DFT results

| Crystal | Space group | System | Functional | Atomic volume [Å³/atom] | measured |
|---|---|---|---|---|---|
| C<sub>2</sub>GePb<sub>3</sub> | #119 | - | PBE | 24 | - |
| HfTiZr2S8 | C222 | +3% biaxial strain in the (100) plane | GFN1-xTB (tight binding) | 24 | - |
| Al<sub>3</sub>O<sub>6</sub>Sc | #155 | R32 ordering, 38% unlike pairs | SevenNet-0 (machine-learned potential) | 9 | - |
| Ge<sub>2</sub>MoSi<sub>2</sub>W | #8 | -1% biaxial strain parallel to (001) | PBEsol | 14 | - |
| HfSe<sub>2</sub>Te<sub>2</sub>Zr | #164 | +3% biaxial strain parallel to (0001) | rev-vdW-DF2 | 29 | - |
| Si6CGe5 | P3m1 | +3% biaxial strain in the (0001) plane | GFN1-xTB (tight binding) | 22 | - |
| rock-salt zirconium monocarbide | - | - | PBE | 13 | volume 12.98 Å³/atom (298 K, diffraction) |
| GeO<sub>8</sub>Si<sub>2</sub>Ti | #71 | -2% biaxial strain parallel to (100) | r²SCAN | 9 | - |